DFT results

1. Cs3Mg2Cl7 (I4/mmm): r²SCAN+rVV10 magnetic moment 0.00 μB/atom
2. BiPdS (P213), (100) surface: RPBE specific surface energy 0.29 J m⁻²
3. (210)-oriented PdSn surface (Pnma): r2SCAN specific surface energy 1.10 J m⁻²
4. Na$_2$Zn$_2$Se$_3$ (C2/c): HSE06 computed smallest direct gap 2.61 eV, computed E$_{gap}$ with SO coupling 2.53 eV
5. CuNbO3F (P-1): r²SCAN+U magnetic moment 0.00 μB/atom
6. 3R-MoS2 (R3m): HSE06 computed bandgap energy 1.43 eV
7. Fe$_6$Si$_2$B (P$\bar{6}$2m): PBEsol bulk modulus B 218 GPa
8. AgInSeS (I212121): r2SCAN r2SCAN-calculated ε$_{inf}$ 7.38
9. Bi$_4$RhGe$_5$O$_{18}$ (Pm): r2SCAN enthalpy of formation -1.46 eV per atom
10. HgV$_4$O$_{10}$ (C2/m): r2SCAN computed bandgap energy 0.00 eV
11. (0001)-oriented Bi$_2$Mg$_4$O$_9$ surface (P$\bar{3}$c1): r2SCAN ionisation energy 6.16 eV
12. TiTaC$_2$ (R$\bar{3}$m): r2SCAN elongation of the equilibrium crystal habit 1, flatness of the crystal's equilibrium form 1.003, fractional area of the dominant set of symmetry-equivalent faces on the Wulff polyhedron 100 %, mean specific surface energy of the Wulff polyhedron 1.70 J m⁻², formation energy at a particle size of 5 nm -0.728 eV per atom, sphericity of the equilibrium crystal shape 0.81
13. (01$\bar{1}$5)-oriented Tm$_3$S$_2$ surface (R$\bar{3}$m): r2SCAN r2SCAN-calculated energy of nondissociative adsorption of NH$_3$ -1.01 eV
14. Ni$_6$CuAl (P4/mmm): r2SCAN enthalpy of formation -0.17 eV per atom
15. monoclinic LaTaO4 (P21/c): HSE06 magnetic moment 0.00 μB/atom
16. x-dicalcium silicate: r2SCAN bulk modulus B 78 GPa
17. Al$_4$Sb$_3$As (I$\bar{4}$2m): the study of doping limits (r²SCAN+rVV10, against HSE06's band edges) n-type doping limit below the CBM -0.25 eV, E$_{pin}$(p-type) − E$_{VBM}$ -0.45 eV
18. Ba$_3$Dy$_4$O$_9$ (R32): r2SCAN cell volume per atom 17.0 Å³ per atom [experimental value: Ba3Dy4O9 (R3): volume = 17.13 Å³/atom (diffraction)]
19. BaSi$_6$ON$_8$ (Imm2): r2SCAN enthalpy of formation -1.54 eV per atom
20. MnPt$_7$Ge$_2$ (I4/mmm): r2SCAN enthalpy of formation -0.46 eV per atom
21. zinc orthotitanate (P4$_3$22): r²SCANh magnetic moment 0.00 μB/atom
22. InAlN$_2$ (Pna2$_1$): r²SCAN+rVV10 modulus of rigidity (G) 89 GPa, Young's modulus (Y) 228 GPa
23. (20$\bar{1}$)-oriented V$_5$Te$_4$ surface (C2/m): RPBE RPBE ΔE$_{ads}$(*H) 0.56 eV
24. Sr$_2$Sc$_2$(B$_2$O$_5$)(BO$_3$)$_2$ (P$\bar{1}$): r²SCAN+rVV10 mass per unit volume 3.69 g/cm³, formation energy with respect to competing phases 10 meV/atom, cohesion energy 6.84 eV per atom